{"formula": "GaAl2P3(11-20)", "sg": "P3m1", "case": "3.9 Å film", "xc": "HSE06", "computed smallest direct gap [eV]": 3.040}
{"formula": "HgZnS2", "sg": "R3m", "xc": "PBE", "computed smallest direct gap [eV]": 0.468}
{"formula": "Sn2SiGe3(010)", "sg": "Cm", "case": "4.3 Å film, hydrogen-capped", "xc": "HSE06", "computed smallest direct gap [eV]": 2.697}
{"formula": "cotunnite (PbCl2)", "xc": "GLLB-SC", "computed smallest direct gap [eV]": 6.347, "observed": "band gap 4.86 eV (probably a direct gap, at an unstated temperature, from optical spectra, on microcrystals embedded in NaCl)"}
{"formula": "rock-salt BaS(110)", "case": "6.8 Å film", "xc": "BLYP+D3(BJ)", "computed smallest direct gap [eV]": 1.130, "observed": "bulk BaS (NaCl type, Fm-3m): smallest direct gap 3.94 eV (single crystal, 2 K, direct gap at X point)"}
{"formula": "Cd2SSe(11-20)", "sg": "R3m", "case": "6.4 Å film", "xc": "HSE06@PBE", "computed smallest direct gap [eV]": 2.375}
{"formula": "BiSbSeTe2", "sg": "R3m", "case": "sheet, 1 layer", "xc": "HSE06@PBE", "computed smallest direct gap [eV]": 1.454}
{"formula": "InGa2Al2As5(11-20)", "sg": "R3m", "case": "4.1 Å film", "xc": "r2SCAN", "computed smallest direct gap [eV]": 2.169}
{"formula": "HfPtSSe3", "sg": "Pm", "case": "2D sheet, 1 layer", "xc": "PBE+D3(BJ)", "computed smallest direct gap [eV]": 0.790}
{"formula": "rutile GeO2(101)", "case": "7.3 Å film", "xc": "HSE06@PBE", "computed smallest direct gap [eV]": 3.542, "observed": "bulk GeO2 (rutile, P42/mnm): optical gap 5.35 eV (direct-allowed transition)"}
{"formula": "alpha-quartz-type BeF2(0001)", "case": "10.6 Å film", "xc": "revTPSS", "computed smallest direct gap [eV]": 7.532}
{"formula": "HAlO2", "sg": "Pa-3", "case": "(001) surface, 4.8 Å film", "xc": "HSE06@PBE", "computed smallest direct gap [eV]": 6.030}